DFT results

SCAN+rVV10 run on tetragonal Ti2CrWMn2 (#99), 1:1 superlattice finished: calculated band gap Eg = 0.0 eV
DFT-HSE06 run on Zr8TeSe2S (Cm), 1 + 1 superlattice finished: calculated band gap Eg = 0.0 eV
DFT-HSE06 run on MoNi3 (P63/mmc) finished: calculated band gap Eg = 0.0 eV
optB88-vdW run on scheelite-type BaMoO4 (#88) finished: calculated band gap Eg = 4.0 eV [measured: optical gap 4.5 eV (scheelite, powder, ball-milled 5 h at 500 rpm, crystallite size 24 nm, UV-Vis absorption)]
DFT-PBEsol run on hexagonal LaAuO2 (#194) finished: calculated band gap Eg = 2.4 eV
DFT-HSE06 run on tetragonal Fe3AlGe2 (#123) finished: calculated band gap Eg = 0.0 eV
DFT-HSE06 run on rutile-type RuO2 finished: calculated band gap Eg = 0.0 eV [measured: band gap 0 eV (a metal, no gap)]
WC run on orthorhombic Zr2SiGe3 (#38) finished: calculated band gap Eg = 0.0 eV
HISS run on Ca2La2Zn2Al (R3m), 4 + 4 superlattice finished: calculated band gap Eg = 0.0 eV
DFT-PBEsol run on orthorhombic HfWSi (#62) finished: calculated band gap Eg = 0.0 eV
LDA (VWN) run on rock-salt InSe finished: calculated band gap Eg = 0.0 eV [measured: InSe (rhombohedral, R3m): band gap 1.32 eV (indirect)]
HISS run on WPtRhCo (Ama2), 1 + 1 superlattice finished: calculated band gap Eg = 0.0 eV